Simulation summary

MgSr2As2 (space group Cmc21) by r2SCAN+rVV10 -> mean atomic volume 28.5 A^3/atom
NaSbSe2 (space group Cc) by DD-r2SCANH with spin-orbit coupling -> energy by which the lowest direct gap exceeds the band gap with the DD-r2SCANH functional 0.08 eV
Fe2GdBaO5 (space group Pmma) by r2SCAN+U -> mean atomic volume 13.2 A^3/atom [experiment: volume = 13.10 Å³/atom (diffraction)]
KCuO2 (space group Cmcm) by r2SCANh -> ΔEf -1.13 eV/atom
CaC2-type BaO2 by r2SCAN+rVV10 -> mean atomic volume 16.3 A^3/atom [experiment: volume = 16.33 Å³/atom (diffraction)]
Mo2NaOF5 (space group C2) by r2SCAN -> mean atomic volume 14.1 A^3/atom
AlBeAu2 (space group P21) by PBE -> crystal density 11.84 g cm⁻³, E_compound − E_competing phases 47 meV/atom, E_coh 3.54 eV/atom, DOS at EF 0.21 per eV per atom
Ta2Y3N6 (space group I4/mmm) by r2SCAN -> mean atomic volume 13.7 A^3/atom
Sn2ZnAg2Sc4 (space group P-3m1) by r2SCAN -> bulk modulus B0 58 GPa
CsCr5Se8 (space group C2/m) by PBE -> ΔEf -0.66 eV/atom
TaTe2Br6 (space group P-1) by r2SCAN+rVV10 -> crystal density 4.79 g cm⁻³, E_compound − E_competing phases 43 meV/atom, E_coh 3.19 eV/atom
PI3NH3 (space group Cm) by r2SCAN+D4 -> magnetic moment 0.00 μ_B/atom